DFT results

Al3NP2 in P3m1, trigonal by PBE+D3 (remark: doubtful: the gap is so narrow that the bands may be crossed or inverted) → calculated min. direct gap 0.104 eV
Ge3S2Se in P-3m1, trigonal by PBE (remark: without LO-TO splitting) → top zone-centre optical mode 242 1/cm
Si2N2O (disilicon dinitride oxide) in Cmc21, orthorhombic, under biaxial strain of +2.4% in the (010) plane by mBJ → calculated bandgap energy 6.31 eV
PbCdSSe in Pmm2, orthorhombic by r2SCAN (remark: doubtful: it includes the strain energy of another functional's geometry) → E_form -0.61 eV/atom
Cs2SiBrI5 in I4mm, tetragonal by r2SCAN → mean atomic volume 42.1 Å³/atom
GaB5As6 in Pmm2, orthorhombic, under uniaxial strain of -2% in the [001] direction by GFN1-xTB (tight binding) → calculated bandgap energy 0.00 eV
ordered In0.5Al0.5N in P3m1, trigonal by PBEsol → C33 311.2 GPa, C44 59.84 GPa
Co2PAsSe6 in Cm, monoclinic by rev-vdW-DF2 → E_form -0.21 eV/atom
VN (vanadium nitride) in P63/mmc, hexagonal, under biaxial strain of +1.5% in the (0001) plane, other dimensions fixed by PET-OMat-S (machine-learned potential) → strain energy 9.004 meV per atom, avg. in-plane stress (+ = tension) 10.70 GPa
TiTa2 in Fd-3m, on the lattice of HfTa2 by MACE-MPA-0 (machine-learned potential) → lowest zone-center optical phonon frequency (negative if imaginary) 44.19 1/cm
ScAs (scandium arsenide) in F-43m, cubic by r2SCAN → calculated bandgap energy 1.89 eV [lab value: ScAs (Fm-3m): band gap = 0 eV (metallic, no gap)]
GaBAsSb in R3m, rhombohedral by LDA (remark: without LO-TO splitting) → top zone-centre optical mode 726 1/cm